First-principles data

Within r²SCAN, Li4N6Si2Sr3 [C2/m] is found to have a lattice parameter along the a axis of 6.118 Å, a lattice parameter b of 9.647 Å and a unit cell dimension c of 6.193 Å. When it is measured, a = 6.127 Å (single crystal, 200 K, single-crystal X-ray diffraction, on the paper's own axes).

As substituting for O in CdO [Fm-3m] (1 in 16) was studied in r²SCAN, where its lattice parameter along the a axis equals 4.775 Å, its doped-site bond distance d_avg, averaged over the 6 nearest neighbours equals 2.564 Å and its relative change in volume per atom equals 4.462 %.

Indium substituting for zinc (In(Zn)) (6-fold site) in Ca3PtZn8 [R-3m] (on 1 of 32 sublattice sites) was studied in r²SCAN, where its lattice parameter along the a axis equals 5.406 Å, its unit cell dimension c equals 25.92 Å, its doped-site bond distance d_avg, averaged over the 6 nearest neighbours equals 2.736 Å and its relative change in volume per atom equals 1.305 %.

OSrTeZn [P63mc] was studied in r²SCAN, where its lattice parameter along the a axis equals 4.184 Å and its unit cell dimension c equals 12.37 Å.

Within r²SCAN, nickel substituting for arsenic (Ni(As)) in AsCu3S4 [Pmn21] (on 1 of 4 sublattice sites) is found to have a lattice parameter along the a axis of 7.345 Å, a lattice parameter b of 6.355 Å, a unit cell dimension c of 6.107 Å, a doped-site bond distance d_avg, averaged over the 4 nearest neighbours of 2.164 Å and a relative change in volume per atom of -1.534 %.

Within r²SCAN, La substituting for Y in YCu2BiO2Se2 [P4mm] (1 in 4) is found to have a lattice parameter along the a axis of 3.917 Å, a unit cell dimension c of 8.892 Å, a doped-site bond distance d_avg, averaged over the 4 nearest neighbours of 2.418 Å and a relative change in volume per atom of 1.513 %.

Within r²SCAN, iridium substituting for cobalt (Ir(Co)) in olivine cobalt(III) phosphate (on 1 of 8 sublattice sites) (remark: not the ground state) is found to have a lattice parameter along the a axis of 9.593 Å, a lattice parameter b of 5.804 Å, a unit cell dimension c of 4.816 Å, a doped-site bond distance d_avg, averaged over the 6 nearest neighbours of 2.022 Å and a relative change in volume per atom of -0.607 %.

Within r²SCAN, boron substituting for carbon (B(C)) in CMgSbSc2 [P2/m] (on 1 of 6 sublattice sites) is found to have a lattice parameter along the a axis of 4.357 Å, a lattice parameter b of 4.584 Å, a unit cell dimension c of 4.584 Å, a doped-site bond distance d_avg, averaged over the 6 nearest neighbours of 2.282 Å and a relative change in volume per atom of 1.234 %.

Phosphorus substituting for tellurium (P(Te)) in Pd9Sc2Te [P4/mmm] (on 1 of 4 sublattice sites) was studied in r²SCAN, where its lattice parameter along the a axis equals 3.957 Å, its unit cell dimension c equals 12.21 Å, its doped-site bond distance d_avg, averaged over the 12 nearest neighbours equals 2.819 Å and its relative change in volume per atom equals -0.504 %.

Within r²SCAN, tantalum substituting for barium (Ta(Ba)) in BaSi2 (barium disilicide) [P4332] (with 25% tantalum) is found to have a lattice parameter along the a axis of 6.466 Å, a doped-site bond distance d_avg, averaged over the 8 nearest neighbours of 2.767 Å and a relative change in volume per atom of -12.19 %.

BiTi6Zn [Pm-3] was studied in r²SCAN, where its lattice parameter along the a axis equals 5.175 Å.

Within r2SCAN+rVV10, tellurium substituting for zirconium (Te(Zr)) in ZrSe3 (zirconium triselenide) [P21/m] (on 1 of 8 sublattice sites) is found to have a lattice parameter along the a axis of 5.449 Å, a lattice parameter b of 3.816 Å, a unit cell dimension c of 9.537 Å, a doped-site bond distance d_avg, averaged over the 8 nearest neighbours of 2.949 Å and a relative change in volume per atom of 2.126 %.